r2SCAN meta-GGA run on monoclinic Sr3MnGe2O9 [C2/c, No. 15] finished: maximum site-projected spin moment = 2.760 μ_B
DFT (PBEsol) run on orthorhombic ordered Hf0.5Ti1.5N [Pmn21, No. 31], -1.2% biaxial strain in the (001) plane finished: density of states within about 0.4 eV of the Fermi energy = 0.503 states/eV per atom, strain energy per atom = 4.038 meV/atom, average of the two in-plane principal stresses (tension taken as positive) = -4.081 GPa
DFT (PBEsol) run on Co2Ni3Si10 [Immm], +3% uniaxial strain along [100] finished: volume per atom = 12.9 Å^3/atom
DFT (PBEsol) run on monoclinic ordered Sc0.5In0.5N [C2/m, No. 12], -2.25% biaxial strain in the (001) plane finished: conduction-band effective mass = 0.41 m₀
DFT (PBE) run on monoclinic CoPd2NiGe4 [Pm, No. 6] finished: a-axis length = 5.614 Å, b-axis length = 3.446 Å, c-axis length = 6.183 Å, D_calc = 8.621 g/cm³, mean nearest-neighbour distance = 2.410 Å, ∠(a, c) of the conventional cell = 90.03 degrees
DFT (PBEsol) run on face-centered cubic Pt finished: density of states within about 0.2 eV of the Fermi energy = 1.890 states/eV per atom, Fermi-surface average of v_F = 4.143 10⁵ m/s, Voigt–Reuss–Hill shear modulus = 72.99 GPa, Young's modulus (Voigt–Reuss–Hill average) = 202.2 GPa, elastic stiffness coefficient c11 = 368.1 GPa, elastic stiffness coefficient c12 = 256.6 GPa [experimental value: shear modulus = 61.2 GPa (fcc), Young's modulus = 170 GPa (fcc, 293 K), C11 = 347 GPa (fcc), C12 = 250.7 GPa (single crystal, 300 K)]
PET-MAD-S 1.6 (machine-learned potential) run on rhombohedral ordered AlP0.5As0.5 [R3m, No. 160] finished: K_0 = 73 GPa
MACE-MPA-0 (machine-learned potential) run on tetragonal ZrNbCN [P4/mmm, No. 123] finished: E_f = -1.14 eV atom⁻¹
r2SCAN meta-GGA run on hexagonal CsVBr3 [P63/mmc, No. 194] (remark: not the ground state) finished: lowest optical phonon frequency at Γ (imaginary shown as negative) = 33.25 1/cm
MACE-MPA-0 (machine-learned potential) run on Fe2Co3Ni3 [P4mm] finished: volume per atom = 11.2 Å^3/atom
r2SCAN meta-GGA run on rhombohedral CuZn2GaSe4 [R3m, No. 160] finished: a-axis length = 4.015 Å, c-axis length = 39.03 Å, D_calc = 5.302 g/cm³, mean nearest-neighbour distance = 2.407 Å, shortest bond length from Se to its first coordination sphere = 2.354 Å, longest Se–neighbour distance in the first coordination sphere = 2.635 Å
PET-MAD-S 1.6 (machine-learned potential) run on monoclinic CuInTe2 [C2/m, No. 12] finished: Voigt–Reuss–Hill shear modulus = 18.57 GPa, Young's modulus (Voigt–Reuss–Hill average) = 50.13 GPa, isotropic Poisson ratio (VRH) = 0.349, polycrystalline longitudinal elastic wave velocity v_l = 3.324 km s⁻¹, S-wave velocity of the polycrystalline material = 1.599 km s⁻¹, elastic Debye temperature θ_D = 183.6 K [experimental value: CuInTe2 (I-42d): longitudinal speed of sound = 3.516 km/s (polycrystal, 295 K, ultrasonic pulse-echo), transverse speed of sound = 1.853 km/s (polycrystal, 295 K, ultrasonic pulse-echo); CuInTe2 (chalcopyrite, I-42d): Young's modulus = 64 GPa (ultrasound), Debye temperature = 195 K (calorimetric, 0 K value, low-temperature specific heat); CuInTe2 (I-42d): Poisson's ratio = 0.313]
TPSS run on trigonal ordered Sn0.25Si0.75O2 [P3, No. 143] (remark: doubtful) finished: harmonic mean of the directional hole effective masses = 2.401 m₀
r2SCAN+rVV10 run on NaMn2InTe4 [I-42m] finished: maximum site-projected spin moment = 4.317 μ_B
DFT (PBE) run on rhombohedral SrMgCl4 [R-3m, No. 166] finished: E_f = -2.02 eV atom⁻¹
MACE-MPA-0 (machine-learned potential) run on monoclinic CrCoNi2B4 [Pm, No. 6], +1.5% biaxial strain in the (001) plane, other dimensions held finished: strain energy per atom = 6.344 meV/atom, average of the two in-plane principal stresses (tension taken as positive) = 8.118 GPa